Simulation summary

1. MgNiO2 [P4/mmm]: r²SCAN+U volumetric mass density 5.20 g/cm3, signed distance to the hull of all other phases (positive above) -5 meV atom⁻¹
2. CdP₂ [I4₁22]: r²SCAN+rVV10 volumetric mass density 4.39 g/cm3, signed distance to the hull of all other phases (positive above) 10 meV atom⁻¹, cohesive energy 2.98 eV atom⁻¹ [experiment: CdP2 (α, Pna21): density 4.19 g/cm³ (single crystal, directly measured density)]
3. FeTiO3 [Cc]: r²SCAN+U volumetric mass density 4.79 g/cm3, signed distance to the hull of all other phases (positive above) 25 meV atom⁻¹ [experiment: FeTiO3 (ilmenite, R-3): density 4.7 g/cm³ (from specific gravity)]
4. LiMoO₃ [R3c]: r²SCAN+rVV10 volumetric mass density 4.94 g/cm3, signed distance to the hull of all other phases (positive above) 54 meV atom⁻¹, cohesive energy 5.46 eV atom⁻¹, density of states at the Fermi level 0.29 per eV per atom
5. Hf₃Be₂C₄ [R-3m]: DFT-r2SCAN volumetric mass density 10.39 g/cm3, signed distance to the hull of all other phases (positive above) 31 meV atom⁻¹, cohesive energy 7.16 eV atom⁻¹, density of states at the Fermi level 0.08 per eV per atom
6. TiNb₃Te₃I₅ [R3m]: r²SCAN+rVV10 volumetric mass density 6.35 g/cm3, signed distance to the hull of all other phases (positive above) 38 meV atom⁻¹, cohesive energy 4.01 eV atom⁻¹
7. AgCu₂PSe₄ [I-42m]: DFT-r2SCAN volumetric mass density 5.55 g/cm3, signed distance to the hull of all other phases (positive above) 0 meV atom⁻¹, cohesive energy 3.21 eV atom⁻¹
8. CdGa₂SnP₄ [I-42m]: r²SCAN+rVV10 volumetric mass density 4.56 g/cm3, signed distance to the hull of all other phases (positive above) 28 meV atom⁻¹, cohesive energy 3.44 eV atom⁻¹
9. Y₂Os₃Ge₅ [C2/c]: DFT-r2SCAN volumetric mass density 10.33 g/cm3, signed distance to the hull of all other phases (positive above) -40 meV atom⁻¹, cohesive energy 5.70 eV atom⁻¹, density of states at the Fermi level 0.31 per eV per atom
10. Ba₂Mn₃GaAs₄ [C222]: DFT-r2SCAN volumetric mass density 5.72 g/cm3, signed distance to the hull of all other phases (positive above) 86 meV atom⁻¹, cohesive energy 3.67 eV atom⁻¹, density of states at the Fermi level 0.38 per eV per atom
11. BeGaHfN3 [Cc]: DFT-r2SCAN volumetric mass density 7.47 g/cm3, signed distance to the hull of all other phases (positive above) 139 meV atom⁻¹, cohesive energy 5.71 eV atom⁻¹
12. CdIn₂Cl₆ [R3]: r²SCAN+rVV10 volumetric mass density 3.72 g/cm3, signed distance to the hull of all other phases (positive above) 86 meV atom⁻¹, cohesive energy 2.88 eV atom⁻¹
13. 2H-AlP: r²SCAN+rVV10 volumetric mass density 2.35 g/cm3, signed distance to the hull of all other phases (positive above) 5 meV atom⁻¹, cohesive energy 4.37 eV atom⁻¹ [experiment: AlP (F-43m): cohesive energy 4.31 eV per atom (with the zero-point energy taken out); AlP (cubic, F-43m): density 2.4 g/cm³ (300 K)]
14. ordered Mg₀.₁₂₅Zn₀.₈₇₅Se [F-43m]: DFT-r2SCAN volumetric mass density 4.99 g/cm3, signed distance to the hull of all other phases (positive above) 9 meV atom⁻¹, cohesive energy 2.93 eV atom⁻¹
15. MgBe₂Se₃ [Cc]: r²SCAN+rVV10 volumetric mass density 3.91 g/cm3, signed distance to the hull of all other phases (positive above) 56 meV atom⁻¹, cohesive energy 4.01 eV atom⁻¹
16. MoB3As5 [P3m1]: DFT-r2SCAN volumetric mass density 6.03 g/cm3, cohesive energy 4.41 eV atom⁻¹, density of states at the Fermi level 0.052 per eV per atom